NaY(SeO3)2 (Pna21): theory against experiment

Density: calculated: r2SCAN+rVV10 4.26 g/cm³; r2SCAN 4.13 g/cm³ | experiment: 4.132 g/cm³ (single crystal, calculated from X-ray cell, X-ray diffraction)
Volume: calculated: r2SCAN+rVV10 14.25 Å³/atom; r2SCAN 14.7 Å³/atom | experiment: 14.68 Å³/atom (diffraction)